DFT results

DFT (PBE) gives the (110) CoNiSi4 surface (space group I4_1/amd, #141) (7.6 Å thin film) a computed band gap Eg of 0.00 eV.
PBE0@PBE predicts that the (11-20) surface of InAl2P3 (space group P3m1) (8.0 Å film) has a computed band gap Eg of 2.81 eV.
DFT (PBEsol) predicts that ordered PbS0.5Se0.5 (space group P4/mmm, #123) (remark: doubtful: the gap is so narrow that the bands may be crossed or inverted) has a computed band gap Eg of 0.07 eV. In the lab, PbS0.5Se0.5 (alloy, Fm-3m) shows a band gap of 0.33 eV (300 K).
DFT-LDA gives the (110) AlFe2Si surface (space group Fm-3m, #225) (3.9 Å thin film) (remark: doubtful) a computed band gap Eg of 0.00 eV.
DFT-LDA predicts that C3Nb2Ta (space group R32, #155) has a computed band gap Eg of 0.00 eV.
vdW-DF gives the (010) ordered Ga0.8Al0.2As surface (space group Cm, #8) (4.1 Å thin film) a computed band gap Eg of 1.75 eV. Experiment gives Ga0.8Al0.2As (alloy, F-43m) a band gap of 1.7 eV (film, host layers of quantum well solar cell).
GLLB-SC predicts that ordered BiSbS1.5Te1.5 (space group Cm, #8) has a computed band gap Eg of 0.45 eV.
HSE06@PBE gives ordered Ca0.5Ba0.5S (space group R-3m, #166) a computed band gap Eg of 3.00 eV.
GLLB-SC gives the (001) surface of rock-salt PbTe (space group Fm-3m) (12.9 Å film) a computed band gap Eg of 1.98 eV. In experiments on bulk PbTe (Fm-3m), the band gap is 0.31 eV (direct).
PBE+D3(BJ) gives a two-dimensional (2D) nanosheet of ordered W0.5Mo0.5Te2 (space group Cm, #8) (number of layers: 2) a computed band gap Eg of 0.96 eV.
HSE06@PBE gives CsKCl2 (space group P4/mmm) a computed band gap Eg of 6.30 eV.
revPBE+D3(BJ) predicts that antimony(III) sulfide (space group C2/m, #12) has a computed band gap Eg of 0.76 eV. When Sb2S3 (Pnma) is measured, the band gap is 1.62 eV.
PBE0@PBE gives ordered GaSe0.5S0.5 (space group Pmn2_1, #31) a computed band gap Eg of 2.96 eV.
HSE06 hybrid DFT predicts that GaInP2 (space group Pm) has a computed band gap Eg of 1.78 eV. When GaInP2 (alloy, F-43m) is measured, the band gap is 1.9 eV (295 K).
HSE06@PBE gives the (010) ordered Hf0.5Zr0.5O2 surface (space group Pmmn, #59) (7.2 Å thin film) a computed band gap Eg of 5.47 eV.
HSE06 hybrid DFT gives the (11-20) ordered CdS0.25Se0.25Te0.5 surface (space group R3m, #160) (4.4 Å thin film) a computed band gap Eg of 2.81 eV.
r2SCAN meta-GGA predicts that the (111) surface of antifluorite Mg2Sn (space group Fm-3m) (7.9 Å film) has a computed band gap Eg of 0.74 eV. Measurements on bulk Mg2Sn (antifluorite, Fm-3m) find a band gap of 0.21 eV (298 K).
DFT (PBE) gives a (110)-oriented slab of indium(III) phosphide (approx. thickness 13 Å, Sb instead of the outermost P) a computed band gap Eg of 0.38 eV.
HSE06@PBE gives the (311) antifluorite lithia surface (12.6 Å thin film) a computed band gap Eg of 4.09 eV. In experiments on bulk Li2O (Fm-3m), the band gap is 8.0 eV (single crystal).
HSE03 gives wurtzite HgTe (space group P63mc) a computed band gap Eg of 0.00 eV. Measurements on HgTe (F-43m) find a band gap of 0 eV (a semimetal, at an unstated temperature).
HSE06 hybrid DFT predicts that CoMnSb2V2 (space group R3m, #160) has a computed band gap Eg of 1.12 eV.
HSE06@PBE gives the (001) beta-platinum diiodide surface (6.7 Å thin film) a computed band gap Eg of 0.86 eV.
DFT (PBEsol) predicts that the (001) ordered W0.5Mo0.5Si2 surface (space group I4_1/amd, #141) (15.6 Å thin film) has a computed band gap Eg of 0.00 eV.
HSE06@PBE gives Al2InN3 (space group Pm, #6) a computed band gap Eg of 2.70 eV.